DFT results

LDA run on monoclinic Ag₂CdSiSTe₃ [Cm, #8] (remark: doubtful: it includes the strain energy of another functional's geometry) finished: ΔE_f = -0.16 eV/atom
rev-vdW-DF2 run on 2H-PbI2 [P-3m1] finished: lowest q = 0 optical phonon frequency ν_opt (minus sign if imaginary) = 59.88 cm⁻¹
HSE06 run on CuAlBr4 [I-4] finished: ΔE_f = -1.09 eV/atom
GLLB-SC run on tetragonal SrZrO₃ [I4/mcm, #140] finished: calculated smallest direct gap = 6.818 eV
HSE06 run on NiIr7 [I4/mmm] finished: ΔE_f = 0.08 eV/atom
r2SCAN+SOC run on CsTaO3 [Pm-3m] finished: volume = 13.9 A^3/atom
r2SCAN run on CaZn5Se6 [C2/m] finished: average Zn-site bond length (6 nearest neighbors) = 2.715 Å
PET-OMAD-S (machine-learned potential) run on hexagonal Pd₂Ge₃ [P6₃/mmc, #194] finished: c44 = 31.83 GPa, ν (Hill average) = 0.419, longitudinal sound velocity v_l (polycrystalline) = 4.162 km/s, polycrystalline transverse sound velocity = 1.550 km/s, θ_D from the mean sound velocity = 202.9 K
MACE-MPA-0 (machine-learned potential) run on tetragonal Mn₂CoGe [P4/mmm, #123], under biaxial strain of -1.5% in the (001) plane finished: volume = 12.0 A^3/atom
MS-B86bl run on monoclinic K₂NbCl₂Br₄ [C2/m, #12] finished: near-Fermi-level density of states (DOS, window half-width ≈ 0.2 eV) = 1.056 states/eV per atom
WC run on cubic Cu₂Se [Pn3̄m, #224] finished: calculated smallest direct gap = 1.672 eV; vs measured: Cu2Se (α, Fm-3m): band gap 1.25 eV
r2SCAN run on rhombohedral BaIn₂SnO₆ [R3̄, #148] finished: m_e* = 0.35 m0
r2SCAN+rVV10 run on trigonal Ge₃SeTe₂ [P3m1, #156] finished: m_e* = 0.22 m0
MS1 run on tetragonal Rh₅Co [P4/mmm, #123] finished: total magnetic moment per atom = 0.06 μB/atom
rev-vdW-DF2 run on Sr2BaNbO6 [C2/m] finished: near-Fermi-level density of states (DOS, window half-width ≈ 0.2 eV) = 1.020 states/eV per atom
LDA run on hexagonal close-packed Ni (remark: doubtful) finished: ⟨v_F⟩ = 1.987 10⁵ m/s
r2SCAN+D3(BJ) run on monoclinic CuF₃ [C2/m, #12], [010], [001] shear strain component = +4.5% finished: total magnetic moment per atom = 0.50 μB/atom
HSE12 run on Mg2In2S3Te2 [P-3m1] finished: calculated smallest direct gap = 2.644 eV
HSE06 run on rock-salt PuSb finished: total magnetic moment per atom = 2.54 μB/atom; vs measured: saturation moment per atom 0.335 μB (magnetization along the easy [100] axis)
HSE03 run on cubic WMn₄Al [F4̄3m, #216] finished: calculated E_gap = 0.00 eV
MACE-MPA-0 (machine-learned potential) run on trigonal Co₆N [P3̄1m, #162] (remark: without LO-TO splitting) finished: highest-frequency Γ mode without LO–TO splitting = 475 cm⁻¹
PBEsol run on tetragonal CoAuAgIn [I4̄m2, #119] finished: total magnetic moment per atom = 0.00 μB/atom
r2SCAN run on triclinic Sn₂BiSbTe₅ [P1, #1] finished: a-axis lattice constant = 7.705 Å, lattice constant b = 7.716 Å, cell length c = 11.79 Å, density ρ = 6.399 g/cm3, mean nearest-neighbor separation = 2.978 Å
r2SCAN+D3(BJ) run on trigonal Ga₂PSb [P3m1, #156], P3m1 atomic arrangement with 12% mixed pairs (remark: doubtful: it includes the strain energy of another functional's geometry) finished: total energy with respect to the P3m1 configuration with 25% unlike-atom pairs = -2.464 meV atom⁻¹